First-principles data

Calculations on Cs2Nb2I3Br3 (Amm2) (+1% biaxial strain in the (001) plane) with LDA yield an E_strain of 0.814 meV/atom and a mean biaxial stress (tension positive) of 0.397 GPa. With PET-MAD-S 1.6 (machine-learned potential), we obtain for Ru4GeSi3 (R3) (remark: without LO-TO splitting) a highest Γ-point phonon frequency of 400 cm⁻¹. Calculations on SrScC4 (C2/m) with PET-OMat-S (machine-learned potential) yield a heat of formation of -0.08 eV atom⁻¹. Calculations on ordered Sn0.25Si0.75O2 (C2/m, monoclinic) ([010] axis strained by +2%, remaining dimensions unchanged) with rigid-ion Morse (force field) yield an E_strain of 5.125 meV/atom and a uniaxial stress (+ tensile, − compressive) of 8.561 GPa. With LDA, we obtain for a 2D slab of ordered GeS0.5Se0.5 an ionization potential of 4.47 eV. As measured, unstrained TaCo2 (Fd-3m) has a volume of 12.59 Å³/atom (diffraction). With PBE, we obtain for C15 TaCo2 (Fd-3m, cubic) (+2.4% [001] uniaxial strain) an average volume per atom of 12.8 Å3/atom. With PBE+D3(BJ), we obtain for SbVAs2I2 (P-6m2, hexagonal) an average volume per atom of 26.8 Å3/atom. With optB88-vdW, we obtain for Pt3Zn3Sb2 (Pmm2, orthorhombic) (at p = 2 GPa) (remark: doubtful: it relaxed to a cell whose proportions differ from the given one's by over 8%) an average volume per atom of 18.4 Å3/atom. Calculations on a 2D slab of GaS (with the lattice vectors of GaSe) with HSE06@PBE yield an electron affinity χ of 4.48 eV. With PET-OMat-S (machine-learned potential), we obtain for LaTaO4 (P2/c, monoclinic) ([001] axis strained by +1%, remaining dimensions unchanged) an E_strain of 1.062 meV/atom and a uniaxial stress (+ tensile, − compressive) of 2.420 GPa. Calculations on Cu2SrO2 (I4_1/amd, tetragonal) with PBE yield a CBM effective mass of 1.25 m0. Calculations on ordered Ge0.5Si0.5O2 (C2, monoclinic) with PBE0@PBE yield a theoretical Eg (direct) of 7.084 eV. Calculations on WTiO4 (Cmmm, orthorhombic) with CHGNet 0.3.0 (machine-learned potential) (remark: doubtful: it relaxed to a cell whose proportions differ from the given one's by over 8%) yield an average volume per atom of 11.6 Å3/atom. Calculations on ZrAs2 (Pnma, orthorhombic) (strained +6.75% in shear between [100] and [010]) with rSCAN yield a density of states N(E) averaged over approximately EF ± 0.4 eV of 0.185 states/eV per atom. Calculations on LaYGa2O6 (R32, rhombohedral) (+2% [0001] uniaxial strain) with PBEsol yield a lattice parameter a of 5.454 Å, a lattice parameter c of 13.35 Å, a crystal density of 6.708 g cm⁻³, a mean NN distance of 2.038 Å, a shortest La–neighbor distance in the first coordination shell of 2.352 Å and a distance from La to its farthest first-shell neighbor of 2.352 Å. Calculations on a 2D slab of ordered AlSe0.75S0.25 with PBEsol yield an ionization potential of 5.95 eV. Calculations on HfTe2 (P-3m1) with r2SCAN+rVV10 yield an average volume per atom of 30.9 Å3/atom. With PBE+D3(BJ), we obtain for ordered Hf0.5Ti0.5Te2 (P-3m1, trigonal) an average volume per atom of 26.8 Å3/atom. With SevenNet-0 (machine-learned potential), we obtain for Ti2NbN3 (C2/m, monoclinic) an energy per atom referenced to the C2/m-ordered phase with 50% unlike pairs of 0.056 meV/atom. In experiments on unstrained ZnS (phase not stated), the electron mass is 0.28 m_e (at Γ). With LDA, we obtain for 10H-ZnS (P6_3mc, hexagonal) (biaxially strained by -0.8% in the (0001) plane) a CBM effective mass of 0.17 m0. With r2SCAN, we obtain for Sn4GeS2Se8 (P3m1) a CBM effective mass of 0.49 m0. Calculations on ordered SbAsSe1.5Te1.5 (Pm, monoclinic) (-2.4% [100] uniaxial strain) with PBE+D3(BJ) yield an E_strain of 1.670 meV/atom and a uniaxial stress (+ tensile, − compressive) of -0.803 GPa. Calculations on ordered In0.5Ga0.5N (Cm, monoclinic) (-3% [001] uniaxial strain) with PBEsol yield a distance from In to its farthest first-shell neighbor of 2.158 Å and a mean transverse normal strain of 0.898 %. Calculations on In2AlAsSb2 (P3m1) (+3% biaxial strain in the (0001) plane, other dimensions held) with r2SCAN yield a mean NN distance of 2.710 Å, a shortest Al–neighbor distance in the first coordination shell of 2.696 Å and a distance from Al to its farthest first-shell neighbor of 2.769 Å.